First-principles data

At the r²SCAN+rVV10 level, Sn2SeS (P21/m) shows a mean phonon frequency (Sn) of 92 cm-1, a mean phonon frequency (Se) of 126 cm-1 and a mean phonon frequency (S) of 201 cm-1. According to DFT-r2SCAN, yttrium scandate (R-3) has a mean phonon frequency (Y) of 193 cm-1, a mean phonon frequency (Sc) of 283 cm-1 and a mean phonon frequency (O) of 405 cm-1. According to DFT-r2SCAN, Na2Zn(SeO4)2·2H2O (P-1) has a mean phonon frequency (Na) of 159 cm-1, a mean phonon frequency (Zn) of 160 cm-1, a mean phonon frequency (H) of 1690 cm-1, a mean phonon frequency (Se) of 334 cm-1 and a mean phonon frequency (O) of 441 cm-1. At the DFT-r2SCAN level, hexagonal tungsten disilicide (P6222) shows a mean phonon frequency of 277 cm-1, a Debye temperature of the mean phonon frequency of 532 K, a widest phonon gap of 0 cm-1, a zero point energy of 51.6 meV/atom and an isochoric specific heat at 298 K of 0.265 J/(g K). Experimentally, WSi2 (I4/mmm) has a Debye temperature of 625 K (single crystal, from elastic constants, from pulse-echo elastic constants at room temperature). At the DFT-r2SCAN level, RuO2 (P42/mnm) shows a mean phonon frequency of 406 cm-1, a Debye temperature of the mean phonon frequency of 778 K, a widest phonon gap of 45 cm-1, a zero point energy of 75.4 meV/atom and an isochoric specific heat at 298 K of 0.406 J/(g K). As measured, RuO2 (P42/mnm) has a Debye temperature of 587 K (single crystal, calorimetric, T^3 term of specific heat). According to r²SCAN+rVV10, Bi2Te3 (R3m) has a mean phonon frequency (Bi) of 69 cm-1 and a mean phonon frequency (Te) of 90 cm-1. According to r²SCAN+rVV10, cinnabar-type mercury(II) oxide has a mean phonon frequency (Hg) of 90 cm-1 and a mean phonon frequency (O) of 380 cm-1. According to r²SCAN+rVV10, α-gallium telluride has a mean phonon frequency (Ga) of 162 cm-1 and a mean phonon frequency (Te) of 107 cm-1. According to DFT-r2SCAN, TaRhGe (F-43m) has a mean phonon frequency (Ta) of 148 cm-1, a mean phonon frequency (Rh) of 200 cm-1 and a mean phonon frequency (Ge) of 190 cm-1. According to DFT-r2SCAN, Co5PtS8 (F-43m) has a mean phonon frequency (Co) of 226 cm-1, a mean phonon frequency (Pt) of 103 cm-1 and a mean phonon frequency (S) of 297 cm-1. At the DFT-r2SCAN level, Ba3Zn5In2O11 (F-43m) shows a mean phonon frequency (Ba) of 96 cm-1, a mean phonon frequency (Zn) of 193 cm-1, a mean phonon frequency (In) of 173 cm-1 and a mean phonon frequency (O) of 391 cm-1. At the DFT-r2SCAN level, Bi2MgPdO6 (P21/c) shows a mean phonon frequency (Bi) of 100 cm-1, a mean phonon frequency (Mg) of 305 cm-1, a mean phonon frequency (Pd) of 268 cm-1 and a mean phonon frequency (O) of 394 cm-1. According to DFT-r2SCAN, Pb2OClF (Cmme) has a mean phonon frequency (Pb) of 83 cm-1, a mean phonon frequency (O) of 360 cm-1, a mean phonon frequency (Cl) of 107 cm-1 and a mean phonon frequency (F) of 202 cm-1. According to DFT-r2SCAN, LiInRh4O8 (F-43m) has a mean phonon frequency (Li) of 325 cm-1, a mean phonon frequency (In) of 165 cm-1, a mean phonon frequency (Rh) of 259 cm-1 and a mean phonon frequency (O) of 485 cm-1. At the DFT-r2SCAN level, ZnSbF7 (Imma) shows a mean phonon frequency (Zn) of 183 cm-1, a mean phonon frequency (Sb) of 243 cm-1 and a mean phonon frequency (F) of 312 cm-1. According to DFT-r2SCAN, Pb3Zn3WO6(PO4)2 (P321) has a mean phonon frequency (Pb) of 71 cm-1, a mean phonon frequency (Zn) of 186 cm-1, a mean phonon frequency (W) of 178 cm-1, a mean phonon frequency (P) of 621 cm-1 and a mean phonon frequency (O) of 457 cm-1. According to DFT-r2SCAN, SrAu2(SO4)4 (Fddd) has a mean phonon frequency (Sr) of 131 cm-1, a mean phonon frequency (Au) of 144 cm-1, a mean phonon frequency (S) of 667 cm-1 and a mean phonon frequency (O) of 518 cm-1. According to DFT-r2SCAN, Cu2ZrTeSeS (C2/m) has a mean phonon frequency (Cu) of 127 cm-1, a mean phonon frequency (Zr) of 167 cm-1, a mean phonon frequency (Te) of 119 cm-1, a mean phonon frequency (Se) of 149 cm-1 and a mean phonon frequency (S) of 264 cm-1. At the DFT-r2SCAN level, LaAuOS (Cmme) shows a mean phonon frequency (La) of 129 cm-1, a mean phonon frequency (Au) of 81 cm-1, a mean phonon frequency (O) of 359 cm-1 and a mean phonon frequency (S) of 232 cm-1. According to DFT-r2SCAN, K2Ta4O11 (R-3c) has a mean phonon frequency (K) of 162 cm-1, a mean phonon frequency (Ta) of 176 cm-1 and a mean phonon frequency (O) of 459 cm-1. At the DFT-r2SCAN level, Nb7B6C3 (Cmmm) shows a mean phonon frequency (Nb) of 219 cm-1, a mean phonon frequency (B) of 598 cm-1 and a mean phonon frequency (C) of 579 cm-1. At the DFT-r2SCAN level, Zn2PtO4 (P4322) shows a mean phonon frequency (Zn) of 182 cm-1, a mean phonon frequency (Pt) of 205 cm-1 and a mean phonon frequency (O) of 478 cm-1. At the r²SCAN+rVV10 level, calcium phosphide (C2/m) shows a mean phonon frequency (Ca) of 175 cm-1 and a mean phonon frequency (P) of 219 cm-1. At the DFT-r2SCAN level, CaBi2O6 (P-31m) shows a mean phonon frequency (Ca) of 191 cm-1, a mean phonon frequency (Bi) of 152 cm-1 and a mean phonon frequency (O) of 406 cm-1.